First-principles data

## Ru₂AgCu₄ (space group R3m, no. 160)
SevenNet-0 (machine-learned potential) results
arithmetic mean of the Voigt and Reuss shear moduli: 24.33 GPa
aggregate Young's modulus Y (VRH): 68.48 GPa
c11: 170.5 GPa
c12: 123.7 GPa
c13: 81.86 GPa
c33: 190.4 GPa

## tetragonal CsO2 (space group I4/mmm), +2.4% biaxial strain in the (001) plane
DFT (PBEsol) results
average Fermi velocity: 0.985 10⁵ m/s
energy relative to the unstrained structure: 3.145 meV per atom
mean in-plane stress σ_∥ (positive = tensile): 1.141 GPa

## KNa₂AgO₂ (space group I4/mmm, no. 139)
DFT (PBEsol) results
lowest zone-center optical phonon frequency (negative if imaginary): 114.2 1/cm

## CrIr₂Ge (space group Fm3̄m, no. 225)
DFT (r2SCAN) results
enthalpy of formation: -0.15 eV per atom

## FeRuPt4Ni4 (space group P4mm)
HSE12s results
N(E) within ~0.2 eV of E_F: 0.310 states/eV per atom
DOS spin polarization near E_F: -32.51 %
highest spin moment of any atom: 3.619 Bohr magnetons

## WSi2 (space group Pnma), -0.8% biaxial strain in the (001) plane
DFT (r2SCAN) results
V/N: 13.9 Å3/atom
expt.: unstrained WSi2 (I4/mmm): volume = 13.48 Å³/atom (diffraction)

## MgZrZn (space group P4/nmm)
DFT (PBEsol) results
enthalpy of formation: -0.13 eV per atom

## OsAsP (space group P2/m)
DFT (PBEsol) results
theoretical energy band gap: 0.60 eV

## Ni₃Co₄Pt₃ (space group P3m1, no. 156)
MACE-MPA-0 (machine-learned potential) results
remark: without LO-TO splitting
highest phonon wavenumber at q = 0 (without LO–TO splitting): 267 1/cm

## In2AlN2As (space group P3m1)
PET-OMAD-S (machine-learned potential) results
enthalpy of formation: -0.17 eV per atom

## CuAs₂O₆ (space group P1̄, no. 2), -2.4% uniaxial strain along [010]
LMBJ results
net magnetization: 0.11 Bohr magnetons per atom

## FeCo₆Ni₂ (space group Immm, no. 71)
DFT (r2SCAN) results
remark: doubtful: two programs disagree under PBEsol
enthalpy of formation: -0.01 eV per atom

## C₈H₁₈N₂O₄ (space group C2/m, no. 12), at 4 GPa
r2SCAN+D3(BJ) results
lowest zone-center optical phonon frequency (negative if imaginary): -86.18 1/cm

## Pt₃Mg₇ (space group Im3̄m, no. 229)
DFT (r2SCAN) results
enthalpy of formation: -0.63 eV per atom

## Nb₂SbO₇F (space group Cmmm, no. 65), -3% biaxial strain in the (001) plane
hybrid DFT (HSE06) results
theoretical energy band gap: 3.44 eV

## Ca₄Hf₃O₁₀ (space group I4/mmm, no. 139)
B1WC results
theoretical energy band gap: 4.95 eV

## Ca₂AlSbO₆ (space group Fm3̄m, no. 225)
DFT (PBEsol) results
Poisson's ratio (Voigt–Reuss–Hill average): 0.249
isotropic aggregate V_P: 8.168 km s⁻¹
transverse elastic wave velocity in the polycrystal: 4.725 km s⁻¹
θ_D from the mean sound velocity: 697.3 K

## Sn₃Cu₂AgS₈ (space group R3̄m, no. 166)
DFT (r2SCAN) results
density ρ: 4.668 g/cm3
mean distance to the closest neighbouring atom: 2.375 Å
a-axis lattice constant: 7.390 Å
lattice constant c: 19.12 Å
⟨d⟩ from the Sn site to its 6 NNs: 2.580 Å

## SrPt₂O₆ (space group P3̄1m, no. 162)
rSCAN results
N(E) within ~0.2 eV of E_F: 1.008 states/eV per atom

## Pt5GeP (space group P4/mmm)
hybrid DFT (HSE06) results
N(E) within ~0.2 eV of E_F: 0.302 states/eV per atom

## Pt2Cu3Al5 (space group P4/mmm), +3.6% uniaxial strain along [110]
DFT (r2SCAN) results
N(E) within ~0.2 eV of E_F: 0.264 states/eV per atom
energy relative to the unstrained structure: 5.936 meV per atom
axial stress under uniaxial loading (tensile positive): 4.499 GPa

## Sn2CdS3 (space group I4/mmm), I4/mmm order
DFT (r2SCAN) results
V/N: 23.7 Å3/atom

## C₉H₈BrNTe (space group P1̄, no. 2)
HSE06+D3(BJ) results
remark: doubtful: it includes the strain energy of another functional's geometry
enthalpy of formation: 0.10 eV per atom

## UNiP₂ (space group P4/nmm, no. 129)
DFT (PBEsol) results
lowest zone-center optical phonon frequency (negative if imaginary): 78.63 1/cm

## lanthanum orthoferrite (space group R3̄c, no. 167), spins up-down-up-down
DFT-LDA results
remark: doubtful
highest spin moment of any atom: 3.317 Bohr magnetons
ΔE vs. the FM-start solution: 322.6 meV per Fe atom
expt.: LaFeO3 (Pnma): ordered moment = 3.77 μB (powder, for Fe, time-of-flight neutron diffraction)

## C₄Cl₄S₃ (space group P1̄, no. 2), at 4.5 GPa
TASK results
theoretical energy band gap: 1.91 eV

## Xe (space group Fm-3m), at 4 GPa
CHGNet 0.3.0+D3(BJ) (machine-learned potential) results
arithmetic mean of the Voigt and Reuss shear moduli: 4.35 GPa
aggregate Young's modulus Y (VRH): 12.58 GPa
c11: 41.46 GPa
c12: 37.85 GPa
c44: 7.73 GPa
Poisson's ratio (Voigt–Reuss–Hill average): 0.446

## NaCaSbCl6 (space group P312)
DFT (r2SCAN) results
m_e*: 1.23 mₑ

## CaIn₂Se₄ (space group P4̄2m, no. 111)
DFT (PBEsol) results
remark: doubtful
ε_∞ (isotropic average): 5.991
polarization-averaged long-wavelength refractive index: 2.448

## Au8In2Bi (space group P-1)
DFT (r2SCAN) results
remark: doubtful: two programs disagree under PBEsol
largest Au–ligand distance in the first coordination shell: 3.231 Å

## Mo₃SiC (space group Cmcm, no. 63)
hybrid DFT (HSE06) results
theoretical energy band gap: 0.00 eV

## CaCdMn8As4 (space group P2/m)
DFT (PBEsol) results
remark: doubtful: the cells may be in different spin or electronic states, so their differences needn't come from the stated change
V/N: 14.9 Å3/atom